Calculations on ordered Cs0.5Rb0.5CO2 [Pnma] with G0W0 with the Bethe-Salpeter equation (from r2SCAN) yield a theoretical optical energy gap from BSE on top of G0W0 of 4.04 eV, a G0W0-BSE energy of the first direct exciton of 4.07 eV and a theoretical exciton binding energy E_b accounted for in the optical band gap of 2.79 eV.
Calculations on the (201) surface of hafnium oxysulfide (HfOS) [P213] with r2SCAN+rVV10 yield a surface formation energy of 1.36 J/m^2.
With r2SCAN+rVV10, we obtain for ordered Mg0.75Hg0.25Se0.75S0.25 [R3m] a donor level depth E_C − E_D (hydrogenic model) of 34.1 meV, an effective Bohr radius of a hydrogenic donor of 23.4 Å and a total (electronic + ionic) dielectric constant ε_0 for screening of a point charge of 9.1.
With r²SCAN, we obtain for the hafnium zirconium titanium silicide Hf2Zr2TiSi4 [P41212] a net magnetic moment μ of 0.00 μB/atom.
With r²SCAN, we obtain for Ru9Pt8Cu6Au4 intermetallic [Cm] a mean atomic volume of 14.3 Å^3/atom.
With r2SCAN+rVV10, we obtain for ordered Hg0.5Cd0.5As2 [Pc] a shear modulus of 22 GPa and an E of 57 GPa.
With r²SCAN, we obtain for the (012) surface of Y2Pd intermetallic [Pnma] a work function Φ of 3.12 eV.
Calculations on Cu3Ag17 intermetallic [P1] with r2SCAN+rVV10 yield a compression modulus of 118 GPa.
With r²SCAN, we obtain for the (001) surface of Mg13Cu15Be5 intermetallic [Cm] an E_ads of OH (r2SCAN) of -1.68 eV, a ΔE_Cl* (r2SCAN) of -1.93 eV and a difference in adsorption energy (Cl minus OH) at the r2SCAN level of -0.26 eV.
Calculations on the (011) surface of dimolybdenum phosphide (Mo2P) [Pnma] with RPBE yield a DFT (RPBE) adsorption energy for N* of -0.82 eV.
With r2SCAN+D4, we obtain for ThTe2 [Pnma] a Te vacancy formation energy E_vac at the surface of 1.98 eV.
Calculations on the (100) surface of titanium vanadium carbide TiV7C8 [Fm-3m] with r²SCAN yield a surface formation energy of 1.35 J/m^2.
Calculations on the barium niobium silicide Ba2NbSi2 [Ibam] with r2SCAN+rVV10 yield a shear modulus of 17 GPa and an E of 44 GPa.
With the study of a defect (r2SCAN, against HSE06's band edges), we obtain for interstitial H in Cu2MgGeSe4 [I-4] a defect formation energy at mid-gap under the most favorable growth conditions of 1.64 eV.
With DD-r2SCANH with spin-orbit coupling, we obtain for RuTeSe [Pbca] a theoretical energy band gap of 1.18 eV.
Calculations on the (130) surface of magnesium titanium oxide Mg6TiO8 [Cmcm] with r²SCAN yield a surface formation energy of 1.26 J/m^2.
Calculations on B2 cobalt monosilicide with r²SCAN yield a compression modulus of 214 GPa. When CoSi (P213) is measured, the bulk modulus is 207 GPa.
Calculations on the iron titanium nitride FeTiN2 [R3m] with r²SCAN yield a shear modulus of 132 GPa and an E of 337 GPa.
Calculations on the potassium thallium platinum telluride K3TlPt2Te4 [C2] with r2SCAN+rVV10 yield a calculated density of 6.47 g/cm3, an energy above the convex hull of competing phases of 15 meV atom⁻¹ and a cohesive energy of the solid of 3.50 eV/atom.
With HSE06, we obtain for lead hafnate (PbHfO3) [R-3] a theoretical smallest direct band-gap energy E_g,dir of 4.85 eV, a bandgap calculated with spin–orbit coupling (SOC) of 3.94 eV, a calculated density of 7.37 g/cm3 and an energy above the convex hull of competing phases of 35 meV atom⁻¹. In the lab, PbHfO3 (perovskite, Pbam) shows a band gap of 3.4 eV (optical measurement).
Calculations on a F-on-O substitution (F(O)) in rubidium aluminum oxide Rb3AlO3 [P21/c] with a hydrogen-like model (on r2SCAN's band mass) (remark: a hydrogen-like estimate) yield a distance of the deepest charge transition level from the closer band edge, calculated with HSE06 of 0.08 eV and a dopant donor level below the CBM (HSE06) of 0.08 eV.
Calculations on the cadmium titanium telluride Cd14TiTe16 [P-42m] with HSE06 yield a theoretical energy band gap of 1.22 eV.
Calculations on AlB2-type MgB2 [P6/mmm] (face: (0 0 1)) with r2SCAN+rVV10 yield an A({0001})/A_total from the Wulff construction of 0.0 %.
With r2SCAN+rVV10, we obtain for an isolated O solute atom in scandium hafnium carbide Sc3HfC3 [I4132] an enthalpy of solution of O substituting for C of -6.91 eV, a ΔH_sol(O on C site) at saturation of 0.10 eV and a volume change per O atom substituting for C of -4.2 Å³.
With PBEsol, we obtain for Ti5H4S2 [I4/mmm] a mean atomic volume of 10.8 Å^3/atom.
With r²SCAN, we obtain for Hf2TiOs2Au2 [I4/mmm] a compression modulus of 189 GPa.
With r²SCAN, we obtain for the palladium platinum selenide Pd2PtSe3 [P42/mbc] a net magnetic moment μ of 0.00 μB/atom.
Calculations on the (213) surface of promethium cadmium fluoride PmCd2F7 [I4/m] with r2SCAN+rVV10 yield a surface formation energy of 0.63 J/m^2.
Calculations on the titanium vanadium molybdenum oxide TiV2MoO10 [P21] with r2SCAN+U yield a volumetric swelling on lithium uptake of -3.9 %, a mean lithium intercalation potential of 3.09 V, an energy of the Li-filled structure relative to competing phases of 36 meV atom⁻¹, a moles of Li atoms taken up per mole of host formula units of 1 and an average binding energy of interstitial Li of 3.09 eV.
With r2SCAN+rVV10, we obtain for the neutral Mg vacancy (V(Mg)) in ordered MgSe0.75S0.25 [P-43m] (Mg-rich growth conditions) a formation energy E_f of 5.99 eV.
With r2SCAN+rVV10, we obtain for SrNiBN [P4/nmm] an E_surf for the lowest-energy termination of the most easily formed face of 0.70 J/m^2 and a work function of the most stable termination of the lowest-energy surface of 1.84 eV.
With r2SCAN+rVV10, we obtain for Ca4P2I [R-3m] a compression modulus of 28 GPa.